Simulation summary

Task: estimate the PBEsol result for In [No. 166].
Answer: mean atomic volume 25.6 Å³/atom
In the lab, In (I4/mmm) shows a volume of 26.02 Å³/atom (diffraction).

Task: estimate the PET-OMat-S (machine-learned potential) result for Sc2IrCo [P4/mmm].
Answer: mean atomic volume 16.2 Å³/atom

Task: estimate the r2SCAN result for Nb3Sb2 [R-3m] (at 1 GPa).
Answer: mean atomic volume 21.2 Å³/atom

Q: What does PBEsol give for Zr3O [No. 167] (+1% biaxial strain in the (11-20) plane)?
A: The mean atomic volume is 17.6 Å³/atom.
In experiments on unstrained Zr3O (R-3c), the volume is 17.83 Å³/atom (diffraction).

Q: What does PBEsol give for CoNi3Cu2 [No. 156] (-1.2% uniaxial strain along [11-20])?
A: The mean atomic volume is 10.6 Å³/atom.

Task: estimate the rev-vdW-DF2 result for PF3 [No. 173] (at 2 GPa).
Answer: mean atomic volume 14.7 Å³/atom

Task: estimate the PBEsol result for Mn3Ga [No. 194].
Answer: mean atomic volume 11.4 Å³/atom

Q: What does PET-OMat-S+D3(BJ) (machine-learned potential) give for monoclinic Cu2SiS3 [Cc] (at 2.5 GPa)?
A: The mean atomic volume is 16.6 Å³/atom.

Task: estimate the r2SCAN result for Mg4GaPb5 [No. 123].
Answer: mean atomic volume 25.6 Å³/atom

Q: What does r2SCAN give for CaTiAs2O8 [No. 12]?
A: The mean atomic volume is 13.1 Å³/atom.

Task: estimate the PBEsol result for CaCu2O3 [No. 59] (+3% uniaxial strain along [100]).
Answer: mean atomic volume 12.2 Å³/atom

Task: estimate the PET-OMat-S (machine-learned potential) result for V5Se2S2 [No. 12] (+3.6% biaxial strain in the (001) plane).
Answer: mean atomic volume 15.8 Å³/atom

Q: What does HSE12s give for ScAuSn [P-62m]?
A: The mean atomic volume is 21.1 Å³/atom.
As measured, ScAuSn (F-43m) has a volume of 22.04 Å³/atom (diffraction).

Task: estimate the HSE06 result for Ni6Pd2Sn3Sb [Pmm2].
Answer: mean atomic volume 16.0 Å³/atom

Q: What does PET-OMat-S (machine-learned potential) give for Al2TaPO8 [Cmmm] (at 6 GPa)?
A: The mean atomic volume is 9.2 Å³/atom.

Q: What does r2SCAN give for Ti4MgSiC2 [P-6m2]?
A: The mean atomic volume is 14.1 Å³/atom.

Task: estimate the rVV10 result for C6H16Al2Cl4N2 [No. 2] (-0.5% uniaxial strain along [010]).
Answer: mean atomic volume 11.0 Å³/atom

Q: What does r2SCAN+D3(BJ) give for C2N4O4S3 [No. 15]?
A: The mean atomic volume is 14.9 Å³/atom.
As measured, C2N4O4S3 (C2/c) has a volume of 15.61 Å³/atom (293 K, diffraction).

Task: estimate the PBEsol result for MgWCo4Ga2 [No. 123].
Answer: mean atomic volume 12.3 Å³/atom

Task: estimate the GFN1-xTB (tight binding) result for Ti5C4N [No. 71] (+1.5% biaxial strain in the (010) plane).
Answer: mean atomic volume 9.9 Å³/atom

Q: What does r2SCAN give for BaTiS4 [C2/c]?
A: The mean atomic volume is 28.0 Å³/atom.

Q: What does SevenNet-0+D3(BJ) (machine-learned potential) give for LiHg2TlO4 [No. 121]?
A: The mean atomic volume is 15.8 Å³/atom.

Task: estimate the r2SCAN result for AuZn5 [No. 123].
Answer: mean atomic volume 14.8 Å³/atom

Q: What does LDA give for Cr2Ru [No. 227] (at 4.5 GPa)?
A: The mean atomic volume is 11.5 Å³/atom.